First-principles data

Q: What does r2SCAN, against HSE06's band edges give for a substitutional As impurity at the S site in tetragonal AgBS₂ in I4̄2d?
A: The E_A − E_V is 1.42 eV and the ionization energy of the deepest defect level, measured from the nearer band edge is 1.42 eV.

Task: estimate the r2SCAN+rVV10 result for a (041) slab of orthorhombic CsPrZnSe₃ in Cmcm.
Answer: E_surf 0.46 J/m^2

Task: estimate the r2SCAN+rVV10 result for CaPbO3 in Pnma.
Answer: shear modulus G 59 GPa and elastic modulus (E) 154 GPa

Task: estimate the HSE06 result for BaZr2F10 in C2/c.
Answer: calculated direct band gap 8.30 eV

Q: What does r²SCAN give for triclinic Sr₂FeIrO₆ in P1̄?
A: The E_f is -2.10 eV/atom.

In the lab, BaZn2As2 (tetragonal ThCr2Si2-type (beta), I4/mmm) shows a band gap of 0.23 eV (ceramic, four-probe dc conductivity).
Q: What does HSE06 give for α-BaZn₂As₂ in Pnma?
A: The calculated direct band gap is 0.78 eV and the calculated E_gap with SO coupling is 0.71 eV.

Q: What does r²SCAN give for ScInSe3 in Cmc21?
A: The E_f is -1.26 eV/atom.

Q: What does HSE06 give for GaSiS in R-3m?
A: The calculated band gap is 1.85 eV.

In the lab, SrTiO3 (Pm-3m) shows a smallest direct gap of 3.75 eV (perovskite, ellipsometry), a band gap of 3.2 eV (cubic perovskite) and a density of 5.12 g/cm³ (perovskite, from unit-cell volume).
Q: What does r2SCANh give for tausonite (strontium titanate)?
A: The calculated direct band gap is 3.47 eV, the calculated E_gap with SO coupling is 3.09 eV and the crystallographic density D_x is 5.15 g/cc.

Task: estimate the r²SCAN result for CsCO2N5 in C2/c.
Answer: net magnetization 0.00 μ_B/atom

Task: estimate the r²SCAN result for orthorhombic LaThCo₄ in Pmmm.
Answer: equilibrium crystal shape (ECS) elongation 1.02, flatness of the Wulff construction 1.079, Wulff-shape surface energy Σγ_hkl A_hkl/ΣA_hkl 1.33 J/m^2, formation energy of a 5 nm nanoparticle 0.175 eV/atom and sphericity of the equilibrium crystal shape 0.93

Task: estimate the r2SCAN+rVV10 result for cubic Hg₄Te₃S in P4̄3m.
Answer: calculated band gap 0.00 eV

Task: estimate the r²SCAN result for a (210) slab of monoclinic Rh₂InTe in P2₁/c.
Answer: E_surf 0.95 J/m^2

Task: estimate the r²SCAN result for orthorhombic SrMgPt in Pnma.
Answer: net magnetization 0.00 μ_B/atom

Q: What does r²SCAN give for monoclinic BaRh₂Si₂ in P2₁/c?
A: The crystallographic density D_x is 6.48 g/cc, the energy relative to competing phases is -108 meV atom⁻¹, the cohesive energy E_c is 5.40 eV/atom and the D(E_F) is 0.32 per eV per atom.

Task: estimate the r²SCAN result for orthorhombic KCu₂VSe₄ in Ama2.
Answer: crystallographic density D_x 4.46 g/cc, energy relative to competing phases -4 meV atom⁻¹ and cohesive energy E_c 3.75 eV/atom

Q: What does r²SCAN give for a (0001) slab of hexagonal La₅CuPb₃ in P6₃/mcm?
A: The E_surf is 0.77 J/m^2.

Q: What does PBE0 give for SrCuHf7O16 in P1?
A: The calculated band gap is 4.45 eV.

In experiments on Ga2O3 (C2/m), the electron affinity is 4 eV.
Q: What does HSE06, as a correction to r2SCAN+rVV10 give for the (010) surface of β-Ga2O3 in C2/m?
A: The E_vac − E_VBM (HSE06) is 8.29 eV and the EA (HSE06) is 4.04 eV.

Task: estimate the r²SCAN result for CaCo2O4 in Pnma.
Answer: equilibrium crystal shape (ECS) elongation 1.07, flatness of the Wulff construction 1.16, Wulff-shape surface energy Σγ_hkl A_hkl/ΣA_hkl 1.96 J/m^2 and formation energy of a 5 nm nanoparticle -1.762 eV/atom

Q: What does HSE06 give for cubic InAl₃Sb₄ in P4̄3m?
A: The calculated direct band gap is 1.50 eV and the calculated E_gap with SO coupling is 1.27 eV.

Task: estimate the HSE06, as a correction to r2SCAN+rVV10 result for the (010) surface of orthorhombic CaTiO3 in Pnma (against: Si) (remark: from the mean of two faces 2.5 eV apart).
Answer: E_vac − E_VBM (HSE06) 6.37 eV and EA (HSE06) 2.43 eV

Q: What does r2SCAN+rVV10 give for triclinic Ag₂InTe₃ in P1̄ (without spin polarization)?
A: The volume per atom is 31.3 Å³ per atom.

When Ba3MgTa2O9 (P-3m1) is measured, the density is 7.637 g/cm³ (perovskite, theoretical density from lattice constants).
Task: estimate the HSE06 result for trigonal barium magnesium tantalate in P3̄m1.
Answer: calculated direct band gap 5.11 eV, crystallographic density D_x 7.64 g/cc and energy relative to competing phases -59 meV atom⁻¹